Task: estimate the optB88-vdW result for CsBa2SnS4Cl [P21/c, No. 14].
Answer: formation energy -1.75 eV/atom

Q: What does r²SCANh give for tetragonal strontium carbide [I4/mmm, No. 139]?
A: The computed band gap is 2.76 eV.

Q: What does B3LYP give for titanium trisulfide [P21/m, No. 11] (remark: it relaxed far from the starting structure; the highest polar mode's)?
A: The TO phonon at Γ is 571 cm⁻¹.

When NiO (Fm-3m) is measured, the refractive index is 2.27 (bunsenite, rock-salt, at 671 nm) and the size of the birefringence is 0.003 (at 590 nm, thin layer, single antiferromagnetic domain below Néel temperature, optic axis [111], approximate).
Q: What does DFT-HSE06 give for cubic nickel oxide (crystal structure from r2SCAN with D4 dispersion) (remark: on the structure from r²SCAN+D4, of the electrons alone, at long wavelengths)?
A: The refractive index is 2.26 and the birefringence is 0.000.

When CdF2 (Fm-3m) is measured, the Debye temperature is 322.7 K (fluorite, 295 K, from elastic constants, Hill average of single-crystal constants, ultrasonic pulse).
Task: estimate the DFT-HSE06 result for fluorite cadmium fluoride.
Answer: Debye temperature 314 K

Q: What does CAM-B3LYP give for Bi3O4Cl [C2/c, No. 15] (r²SCAN-relaxed geometry)?
A: The computed least direct gap is 6.49 eV.

Task: estimate the rVV10 result for BaAl4Se7 [Pc, No. 7].
Answer: lattice constant a 7.744 Å, lattice constant b 6.609 Å, lattice constant c 14.876 Å and cell angle β 121.18 degrees

Task: estimate the rVV10 result for half-Heusler TiCoSb [F-43m].
Answer: formation energy -0.56 eV/atom

Q: What does vdW-DF-cx give for Sr3Cu2Sc2O5S2 [I4/mmm, No. 139]?
A: The formation energy is -2.56 eV/atom.

Task: estimate the DFT-r2SCAN result for delafossite CuInO2 [R-3m].
Answer: highest phonon at Γ with LO-TO splitting 722 cm⁻¹

Task: estimate the DFT-PBEsol result for C15 TaCo2.
Answer: spin moment of Co 0.30 μB

Q: What does BLYP give for rubidium carbonate [P21/c, No. 14] (remark: it relaxed far from the starting structure)?
A: The lattice constant a is 6.055 Å, the lattice constant b is 10.269 Å, the lattice constant c is 7.829 Å and the cell angle β is 92.87 degrees.

Task: estimate the DFT-PBEsol result for tetragonal thallium indium ditelluride.
Answer: formation energy -0.33 eV/atom

When MgS (F-43m) is measured, a = 5.62 Å (zincblende).
Task: estimate the DFT-r2SCAN result for magnesium sulfide [F-43m, No. 216].
Answer: lattice constant a 5.668 Å

In the lab, RhAl (Pm-3m) shows a formation enthalpy of -212.7 kJ/mol (powder, direct synthesis calorimetry).
Q: What does r²SCAN-L give for B2 rhodium aluminide [Pm-3m, No. 221]?
A: The formation energy is -1.07 eV/atom.

Experiment gives TlInSe2 (I4/mcm) a smallest direct gap of 1.36 eV (TlSe type, single crystal, forbidden direct transition fit, optical absorption).
Task: estimate the HISS result for tetragonal thallium indium diselenide [I4/mcm, No. 140] (geometry: r2SCAN-rVV10).
Answer: computed least direct gap 1.25 eV